Simulation summary

Co₂Pd₂Ni₅ (C2/m, #12), (100) slab, film thickness 15.4 Å | HSE06 | DOS near EF (about ±0.2 eV): 0.241 states/eV per atom | spin polarization near EF: -9.36 % | highest spin magnetic moment among all atomic sites: 2.499 μB
BaGa₄O₇ (Pmn2₁, #31), Cd substituting for Ga (Cd_Ga) (site 1 of 2), on 1 of 16 sublattice sites | PBEsol | substitution energy: 4.5 eV
InS (Pnnm, #58), Y substituting for In (Y_In), on 1 of 16 sublattice sites | HSE06 | calculated largest energy gap near the Fermi level: 1.632 eV | calculated HOMO-LUMO energy gap ΔEHL: 1.632 eV [experiment: undoped InS (orthorhombic, Pnnm): band gap = 2.11 eV (single crystal, 10 K, optical absorption)]
wurtzite CdTe (P63mc), Se substituting for Cd, 1 in 18 | LDA (remark: doubtful: it includes the strain energy of another functional's geometry) | substitution energy: 2.1 eV
Mg2Ni3O8 (C2/m), Cl substituting for O (next to 1 Mg and 2 Ni), 1 in 16 | r2SCAN | cell spin magnetic moment: 1 μB | highest spin magnetic moment among all atomic sites: 0.448 μB
SrWO₄ (C2/c, #15), Au substituting for W (Au_W), on 1 of 4 sublattice sites | GW (G0W0@r2SCAN) | calculated largest energy gap near the Fermi level: 1.723 eV | calculated HOMO-LUMO energy gap ΔEHL: 1.661 eV
Ir₃Co (Imm2, #44), (100) slab, film thickness 8.1 Å | r2SCAN (remark: doubtful: it includes the strain energy of another functional's geometry) | surface energy γ: 3.1 J/m2
MgHfAs₂ (R3m, #160) | PBEsol | lowest zone-center optical phonon frequency (negative if imaginary): 123.0 1/cm
Ba₃Nb₂TiO₉ (P3̄m1, #164) | r2SCAN | DOS near EF (about ±0.4 eV): 0.242 states/eV per atom
ε-Fe₅Al₈ | LDA (remark: doubtful: it includes the strain energy of another functional's geometry) | formation energy: -0.3 eV per atom
Nb5In (P4/mmm), (101) surface, 9.6 Å film | HISS | WF: 3.5 eV
Zn4SSeTe2 (R3m) | HSE06 | calculated largest energy gap near the Fermi level: 1.262 eV | calculated HOMO-LUMO energy gap ΔEHL: 1.262 eV
Al2Se5 (C2/m) | rVV10 (remark: without LO-TO splitting) | highest optical phonon frequency at Γ: 426 1/cm
MgPd3O6 (Cmmm), Cu substituting for Pd (6-fold site), 1 in 12 | HSE06 (remark: doubtful: the moment doesn't fit the electron count, so bands are partly filled on this k-mesh) | calculated largest energy gap near the Fermi level: 1.181 eV | calculated HOMO-LUMO energy gap ΔEHL: 0.000 eV | cell spin magnetic moment: 2 μB | highest spin magnetic moment among all atomic sites: 1.061 μB
MgHgZn2S4 (I-42m), Sb substituting for S, 1 in 16 | optB88-vdW (remark: doubtful) | cell spin magnetic moment: 0.321 μB | highest spin magnetic moment among all atomic sites: 0.150 μB
PbSn₂ZnSe₄ (P2/m, #10) | r2SCAN | DOS near EF (about ±0.4 eV): 0.122 states/eV per atom
SrPtZn (P6̄m2, #187), Ni substituting for Zn (Ni_Zn), on 1 of 8 sublattice sites | PBEsol | DOS near EF (about ±0.4 eV): 0.467 states/eV per atom
A-type Y₂O₃ (P3̄m1, #164), W substituting for Y (W_Y), on 1 of 18 sublattice sites | TASK | cell spin magnetic moment: 3 μB | highest spin magnetic moment among all atomic sites: 2.307 μB
CaRuB (P4/nmm, #129), neutral B monovacancy (V_B), 24-atom supercell | r2SCAN | mean outward displacement of first-shell atoms from the defect site: 0.034 Å | greatest distance moved by any host atom: 0.063 Å
BaSrCuGe (R3m, #160), (112̄0) slab, film thickness 4.3 Å | r2SCAN | mean nearest-neighbour distance: 2.713 Å | z_max − z_min of the slab's atomic positions: 2.584 Å | minimum nearest-neighbour distance: 2.369 Å
RuNi₄Al₅ (C2/m, #12), (110) slab, film thickness 7.7 Å | r2SCAN+rVV10 | WF: 4.7 eV
Ta₂O₅ (Cmmm, #65), Cr substituting for Ta (Cr_Ta), on 1 of 8 sublattice sites | r2SCAN+rVV10 | substitution energy: 5.0 eV
V₅Ir (Cmmm, #65), (010) slab, film thickness 18.7 Å | MS1 | WF: 4.7 eV
LaPdGaAl (R3m, #160), Tl substituting for Ga (Tl_Ga), on 1 of 8 sublattice sites | r2SCAN | unit-cell parameter a: 4.293 Å | unit-cell edge length c: 16.58 Å | average of the 6 shortest interatomic distances from the doping site: 2.895 Å | change in average atomic volume: 1.320 %